## Li5Al4 (P-3m1), (10-10) slab, 7.7 Å thick film
PBEsol results
work function φ: 3.4 eV

## HfTiGe2Si2 (C2)
PET-MAD-S 1.6 (machine-learned potential) results
formation energy: -0.4 eV atom⁻¹

## Ta2SSe3 (P3m1), arsenic incorporated on the selenium sublattice (site 3 of 3), substituted fraction x = 1/12
LDA results
remark: doubtful: it includes the strain energy of another functional's geometry
substitution energy E_sub: 1.7 eV

## GeSi3 (P2/m)
HSE06 results
calculated band gap E_g: 0.8 eV

## InAlCTe (R3m)
PBEsol results
mean atomic volume: 20 Å³ per atom

## chalcopyrite AgGaS2 (I-42d), (110) slab, 4.1 Å thick film
PBE0@PBE results
calculated band gap E_g: 4.4 eV
measured: bulk AgGaS2 (I-42d): band gap = 2.7 eV (77 K, photoluminescence excitation)

## FePtSb (P-62m)
MACE-MPA-0 (machine-learned potential) results
mean atomic volume: 17 Å³ per atom

## MgZnO2 (P-4m2)
HSE06@PBE results
calculated largest E_g near the Fermi energy: 3.744 eV
calculated electronic gap between occupied and empty levels: 3.744 eV
measured: MgZnO2 (alloy, P63mc): band gap = 4.5 eV (film)